In$_2$Ga$_3$AlSb$_6$ in P3m1 (-0.5% biaxial strain in the (0001) plane) was studied in DFT-PBEsol, where its volume per atom equals 30 Å^3/atom.

Within DFT-PBE, Dy$_4$Co$_3$Ge$_{12}$ in Pmm2 is found to have a formation energy from the elements of -0.5 eV atom⁻¹.

Within PBE+rVV10L, a free-standing 2D crystal of SnZrTiS$_6$ is found to have an electron affinity (EA) of 5.9 eV.

Within SevenNet-l3i5 (machine-learned potential), CdMg$_2$O$_3$ in P3m1 is found to have a volume per atom of 14 Å^3/atom.

Within DFT-r2SCAN, ordered CoS$_{0.5}$Se$_{0.5}$ in C222 (on the lattice of Fe2SSe) is found to have a maximum local spin moment of 2.193 μ_B.

Ta2WMoSe8 in Imm2 was studied in SevenNet-0 (machine-learned potential) (remark: doubtful: it includes the strain energy of another functional's geometry), where its formation energy from the elements equals -0.7 eV atom⁻¹.

Within Stillinger-Weber (force field), Cd$_2$Zn$_2$S$_3$Se in P3m1 (+1.5% biaxial strain in the (0001) plane) is found to have a strain energy of 4.476 meV per atom and a mean biaxial stress (tension positive) of 2.052 GPa.

RuPd in P4/mmm was studied in SevenNet-l3i5 (machine-learned potential) (remark: without LO-TO splitting), where its highest-frequency Γ mode without LO–TO splitting equals 220 cm-1.

Zr$_3$Ta$_3$Pb$_4$ in Amm2 was studied in DFT-r2SCAN (remark: doubtful: it includes the strain energy of another functional's geometry), where its formation energy from the elements equals 0.2 eV atom⁻¹.

Within DFT-r2SCAN, SnSi$_2$Ge$_3$ in Imm2 (+1% uniaxial strain along [001]) is found to have an a-axis lattice constant of 4.035 Å, a b-axis length of 12.10 Å, a c-axis lattice parameter of 5.794 Å, a density of 4.610 g/cm³, an average nearest-neighbor distance ⟨d$_{NN}$⟩ of 2.436 Å and a shortest center-to-vertex distance in the Sn coordination polyhedron of 2.602 Å.

Within PET-OMAD-S (machine-learned potential), LiCaAgAl in F$\bar{4}$3m (at 5 GPa) is found to have a frequency of the lowest Γ-point optical mode (negative values denote imaginary frequencies) of 137.1 cm-1.

Within DFT-PBEsol, calcite-type GaBO3 in R-3c (+3% biaxial strain in the (0001) plane) is found to have a volume per atom of 9 Å^3/atom. When unstrained GaBO3 (R-3c) is measured, the volume is 8.53 Å³/atom (100 K, diffraction).

Within DFT-PBEsol, FeB$_2$N$_3$ in R32 (spins alternating (10-10) planes) is found to have an average DOS within approximately ±0.4 eV of the Fermi level of 0.391 states/eV per atom, a maximum local spin moment of 1.315 μ_B and a relative energy vs. the run started from ferromagnetic order of -62.83 meV per Fe atom.

Within PW91, MoSeTe in P63mc (remark: doubtful: it includes the strain energy of another functional's geometry) is found to have a formation energy from the elements of -0.4 eV atom⁻¹.

cubic SZO in Pm$\bar{3}$m was studied in MACE-MPA-0+D3(BJ) (machine-learned potential), where its arithmetic mean of the Voigt and Reuss shear moduli equals 90.65 GPa, its Young's modulus (Voigt–Reuss–Hill average) equals 229.2 GPa, its elastic modulus C$_{11}$ equals 331.7 GPa, its elastic modulus C$_{12}$ equals 76.92 GPa, its elastic modulus C$_{44}$ equals 71.99 GPa and its isotropic Poisson ratio (VRH) equals 0.264. In the lab, SrZrO3 (Pnma) shows a Poisson's ratio of 0.25. In the lab, SrZrO3 (perovskite, Pnma) shows a Young's modulus of 170 GPa.

NiO in R-3m was studied in DFT-PBEsol (remark: doubtful), where its hole effective mass (harmonic mean over directions) equals 0.861 mₑ. Experiment gives NiO (rocksalt, Fm-3m) a hole mass of 6 m_e.

Ga$_3$Li in Pm$\bar{3}$m (-2.4% biaxial strain in the (111) plane, other dimensions held) was studied in PET-OMAD-S (machine-learned potential), where its frequency of the lowest Γ-point optical mode (negative values denote imaginary frequencies) equals 82.01 cm-1.

Within optB88-vdW, ordered W$_{0.5}$Mo$_{0.5}$O$_3$ in Pm (remark: doubtful) is found to have a hole effective mass (harmonic mean over directions) of 1.756 mₑ.

L1₁-ordered CuPt was studied in DFT-r2SCAN (remark: doubtful), where its average DOS within approximately ±0.2 eV of the Fermi level equals 0.397 states/eV per atom.

Within mBJ, ZnCdIn$_4$Se$_8$ in C2 (-0.5% uniaxial strain along [001]) is found to have a computed smallest direct gap of 1.962 eV.

Within RPBE, In$_2$AlGaSe$_6$ in R3 (remark: doubtful: it includes the strain energy of another functional's geometry) is found to have a formation energy from the elements of -0.4 eV atom⁻¹.

Within DFT-PBEsol, Sc$_3$Al$_2$InN$_6$ in C2/m (+3% biaxial strain in the (001) plane, other dimensions held) is found to have an average nearest-neighbor distance ⟨d$_{NN}$⟩ of 2.129 Å, a shortest center-to-vertex distance in the N coordination polyhedron of 2.031 Å and a longest N bond length in the first coordination shell of 2.408 Å.

RuIrCo$_2$ in C2/m was studied in DFT-PBE, where its volume per atom equals 13 Å^3/atom.

BiIn$_2$SbTe$_6$ in R3m was studied in SevenNet-0+D3(BJ) (machine-learned potential), where its volume per atom equals 31 Å^3/atom.

Within GFN1-xTB (tight binding), ruthenium metal (+0.75% biaxial strain in the (10-10) plane) is found to have a strain energy of 2.545 meV per atom and a mean biaxial stress (tension positive) of 3.537 GPa.

Within DFT-PBEsol, SrCaRu$_2$O$_6$ in I$\bar{4}$2m (-2.4% biaxial strain in the (001) plane) is found to have a net spin moment of 0.3 μB/atom.

A free-standing 2D crystal of MoReS$_4$ (-0.75% biaxial strain in its plane) was studied in DFT (LDA), where its E$_{vac}$ − E$_F$ equals 4.6 eV.

Within DFT-PBEsol, MoFe$_2$B$_4$ in Immm (+1.5% uniaxial strain along [001]) is found to have a net spin moment of 0.2 μB/atom.

ordered Hf$_{0.6}$Ti$_{0.4}$N in R$\bar{3}$m (+2% uniaxial strain along [0001], other dimensions held) was studied in DFT-PBEsol, where its average nearest-neighbor distance ⟨d$_{NN}$⟩ equals 2.196 Å, its shortest center-to-vertex distance in the N coordination polyhedron equals 2.169 Å and its longest N bond length in the first coordination shell equals 2.254 Å.

Within DFT-HSE06, ordered In$_{0.5}$Al$_{0.5}$N in P3m1 (+3% uniaxial strain along [0001], other dimensions held) is found to have a computed smallest direct gap of 1.486 eV. Experimentally, In0.5Al0.5N (alloy, wurtzite, P63mc) has an optical gap of 2.56 eV (film, sputtered on sapphire, degenerate n-type 10^20-10^21 cm-3, Burstein-Moss shifted).

Within PET-MAD-S 1.6+D3(BJ) (machine-learned potential), Sc4InAl2GaN8 in P2/m (+2% uniaxial strain along [010]) is found to have a volume per atom of 11 Å^3/atom.

ScCu$_2$AlO$_4$ in C2/m was studied in PET-OMat-S (machine-learned potential), where its volume per atom equals 12 Å^3/atom.